LDA gives ScTaGe4 in F222 a computed band gap of 0.00 eV.
rev-vdW-DF2 gives a sheet of alpha-stannous oxide in P4/nmm (layer count 3) a computed band gap of 0.72 eV. Experiment gives SnO (P4/nmm) an optical gap of 4.2 eV (nanostructure, 1 layer, electron energy-loss onset).
PBE predicts that the (11-20) surface of LCO in P63mc (film 7.1 angstroms in thickness) has a computed band gap of 0.00 eV.
PBE gives TaNbBi2 in Pc a computed band gap of 0.00 eV.
PBE predicts that Ga3PAs2 in Imm2 has a computed band gap of 0.98 eV.
GLLB-SC gives a sheet of ZnSnS2 in R3m (1 layer) a computed band gap of 2.97 eV.
HSE03 gives a sheet of arsenic selenide in C2/m (layer count 3) (remark: doubtful: the step to a band edge, which was taken from another method's bands, may not hold here) a computed band gap of 1.00 eV. Measurements on As2Se3 (P21/c) find a band gap of 1.99 eV (an indirect gap, at 10 K, by electroabsorption, on a single crystal).
PBE gives the (110) surface of CoPt2Ni in Pmmm (film 6.5 angstroms in thickness) a computed band gap of 0.00 eV.
PBEsol gives the (10-10) surface of MgTe in P63mc (7.9 Å film) a computed band gap of 2.05 eV. Experimentally, bulk MgTe (phase not stated) has a band gap of 3.5 eV (approximate value).
PBEsol gives a sheet of Sn4S5Te2Se a computed band gap of 0.00 eV.
PBEsol predicts that Cd5MgS5Se in P31m has a computed band gap of 1.29 eV.
PBE gives Sn3Si2GeC6 in Cm a computed band gap of 1.08 eV.